First-principles data

compound  space group  functional  result  experiment
NbCrSr2O6  C2/m, No. 12  DFT-HSE06  computed E_gap 3.40 eV  NbCrSr2O6 (Fm-3m): band gap = 2.36 eV (diffuse reflectance)
Nb3CrBa4O12  Im-3m, No. 229  r2SCAN+U  ħω_p 2.29 eV; vF,rms 3.59 ×10⁵ m/s; resistivity–mean free path product (ρλ) 36.1 ×10⁻¹⁶ Ω m²; spin polarisation of the current -100 %  -
Pu3MnRb4S8  R-3m, No. 166  r2SCAN+rVV10  mean atomic volume 27.0 A^3/atom  -
UCaRb2Te4  P2/m, No. 10  r2SCAN+rVV10  mean atomic volume 38.0 A^3/atom  -
ZnY6S5  C2/m, No. 12  DFT-r2SCAN  Y 4d partial density of states at the Fermi level per eV per Y atom 0.49; Zn 3d partial density of states at the Fermi level per eV per Zn atom 0.016; S 3p partial density of states at the Fermi level per eV per S atom 0.067  -
RuMnV6  Amm2, No. 38  DFT-r2SCAN  volume dependence of the magnetic moment, ∂ln m/∂ln V 19.1; bulk modulus 159 GPa  -
Ru6HfP4  P-6m2, No. 187  DFT-r2SCAN  Hf 5d electron count per atom (filled states) 2.9; EF-referenced center of mass of the occupied Hf 5d partial DOS -3.29 eV; Ru 4d electron count per atom (filled states) 7.3; EF-referenced center of mass of the occupied Ru 4d partial DOS -3.07 eV; P 3p electron count per atom (filled states) 3.4; EF-referenced center of mass of the occupied P 3p partial DOS -5.49 eV  -
B2 AlPd  Pm-3m, No. 221  DFT-r2SCAN  mean atomic volume 14.2 A^3/atom  -